We ran r2SCAN+D3(BJ) on Se (C2/m) (at 2 GPa) and found that its V/N is 26 Å^3/atom. As measured, Se (P21/c) at ambient pressure has a volume of 30.13 Å³/atom (diffraction). When Pt<sub>3</sub>Co (C2/m, monoclinic) (+3.6% equibiaxial strain in (001)) is calculated with r²SCAN, the average DOS within approximately ±0.2 eV of the Fermi level is 0.888 states/eV per atom, the mean Fermi speed is 3.809 10⁵ m/s, the spin polarization near E<sub>F</sub> is -41.48 %, the largest on-site spin moment is 2.281 Bohr magnetons, the elastic strain energy is 34.35 meV/atom and the ⟨σ<sub>∥</sub>⟩ (tension positive) is 9.958 GPa. Experimentally, unstrained Pt3Co (Cu3Au type, Pm-3m) has an ordered moment of 1.64 μB (for Co, atomically ordered). When BaCuAgO2 (C2/c) is calculated with r2SCAN+rVV10, the V/N is 17 Å^3/atom. When PrAgO (P4/nmm) is calculated with MACE-MPA-0 (machine-learned potential), the B<sub>0</sub> is 64 GPa. When W2Mo2Si7Ge (I4mm) (at 4.5 GPa) is calculated with r²SCAN, the average DOS within approximately ±0.4 eV of the Fermi level is 0.102 states/eV per atom. We ran OFR2 on Pd<sub>2</sub>HfMg (P4/mmm, tetragonal) and found that its average DOS within approximately ±0.2 eV of the Fermi level is 0.528 states/eV per atom and its mean Fermi speed is 6.208 10⁵ m/s. When ZnAgRuV (F-43m, cubic) (constrained to the VRuRhZn lattice) is calculated with HSE06, the average DOS within approximately ±0.2 eV of the Fermi level is 0.197 states/eV per atom, the spin polarization near E<sub>F</sub> is -15.24 % and the largest on-site spin moment is 1.787 Bohr magnetons. When Al<sub>2</sub>InP<sub>2</sub>N (P3m1, trigonal) is calculated with r2SCAN+SOC, the electron band mass is 0.12 m₀. We ran WC on IrAl (P3m1) and found that its V/N is 14 Å^3/atom. We ran HSE06 on Al<sub>2</sub>CaSeTe<sub>3</sub> (P1, triclinic) and found that its electron band mass is 0.62 m₀. When CdS (R3m) is calculated with PBEsol, the V/N is 25 Å^3/atom. Experiment gives CdS (F-43m) a volume of 24.81 Å³/atom (diffraction). When Ge<sub>5</sub>SSe<sub>2</sub>Te<sub>2</sub> (R3m, rhombohedral) (-1% equibiaxial strain in (0001)) is calculated with r²SCAN, the strain along the (0001) plane normal is 1.731 %. When molybdenum diphosphide (C2/m, monoclinic) (+1.5% equibiaxial strain in (001)) is calculated with HSE06, the V/N is 15 Å^3/atom. When Zr2CdC (P63/mmc) is calculated with MS2 (remark: doubtful: it includes the strain energy of another functional's geometry), the ΔH<sub>f</sub> is -0.6 eV/atom. We ran PET-OMat-S (machine-learned potential) on Ni<sub>3</sub>Sc<sub>2</sub>Y (P4/mmm, tetragonal) and found that its V/N is 17 Å^3/atom. We ran HSE06 on Z-phase CrTaN (-0.75% equibiaxial strain in (001)) and found that its average DOS within approximately ±0.2 eV of the Fermi level is 0.264 states/eV per atom, its elastic strain energy is 3.400 meV/atom and its ⟨σ<sub>∥</sub>⟩ (tension positive) is -6.746 GPa. When VWRuC (P-6m2) is calculated with r²SCAN, the ρ(300 K) is 36 micro-ohm cm. When LaAg<sub>5</sub>Ba<sub>2</sub>Se<sub>5</sub>S (Cm, monoclinic) (-1% equibiaxial strain in (010)) is calculated with r²SCAN, the elastic strain energy is 1.391 meV/atom and the ⟨σ<sub>∥</sub>⟩ (tension positive) is -0.862 GPa. We ran vdW-DF-cx on ZnCuBa<sub>2</sub>O<sub>4</sub> (P4/mmm, tetragonal) and found that its average DOS within approximately ±0.2 eV of the Fermi level is 0.090 states/eV per atom. When Ta3Pb (Cmcm) is calculated with HISS, the calculated E<sub>gap</sub> is 0.0 eV. Measurements on Ta3Pb (Pm-3n) find a band gap of 0 eV (a metal, no gap). When RuSrBa<sub>2</sub>Se<sub>6</sub> (I4/m, tetragonal) is calculated with r²SCAN, the lowest ω<sub>opt</sub>(Γ) (< 0 if imaginary) is -109.5 cm-1. When InAuSc<sub>2</sub> (P4/mmm, tetragonal) is calculated with r²SCAN (remark: doubtful), the mean Fermi speed is 3.827 10⁵ m/s. When Au<sub>2</sub>ScYGe<sub>2</sub> (P3m1, trigonal) is calculated with HSE06, the B<sub>0</sub> is 107 GPa. We ran PBEsol+D3(BJ) on H<sub>4</sub>GeNCl<sub>3</sub> (R3, rhombohedral) (at p = 1 GPa) and found that its lowest ω<sub>opt</sub>(Γ) (< 0 if imaginary) is 65.72 cm-1. We ran SCAN+rVV10 on ZnCu<sub>4</sub>Sc (F-43m, cubic) and found that its average DOS within approximately ±0.2 eV of the Fermi level is 0.466 states/eV per atom. When Al<sub>2</sub>GaScN<sub>4</sub> (P4mm, tetragonal) (at p = 6 GPa) is calculated with HSE06, the calculated direct gap E<sub>g</sub>,dir is 1.850 eV. We ran r²SCAN on CdSnGeZnS<sub>4</sub> (Pm, monoclinic) and found that its calculated density is 4.388 g/cc, its mean NN distance is 2.419 Å, its lattice parameter a is 5.175 Å, its lattice parameter b is 3.903 Å, its lattice constant c is 9.600 Å and its interaxial angle β in the conventional cell is 103.9 degrees. When Ga<sub>5</sub>IrLa (P4/mmm, tetragonal) (constrained to the LaCoGa<sub>5</sub> lattice) is calculated with HSE03, the average DOS within approximately ±0.2 eV of the Fermi level is 0.267 states/eV per atom. When Zr2Pd3Si (R-3m) is calculated with r²SCAN, the ρλ along the c-axis is 12.80 10⁻¹⁶ Ω m². We ran GW (G0W0 from r2SCAN) on P<sub>2</sub>SSe<sub>2</sub> (C2/m, monoclinic) and found that its calculated E<sub>gap</sub> is 0.7 eV. We ran PBEsol+D3(BJ) on ordered In0.5Ga0.25Al0.25Sb (Pmm2) and found that its calculated E<sub>gap</sub> is 0.0 eV. We ran r²SCAN on AlIn<sub>2</sub>N<sub>3</sub> (P3m1, trigonal) (uniaxial [0001] strain of -1.5%) and found that its avg. transverse strain ε<sub>T</sub> is 0.383 %.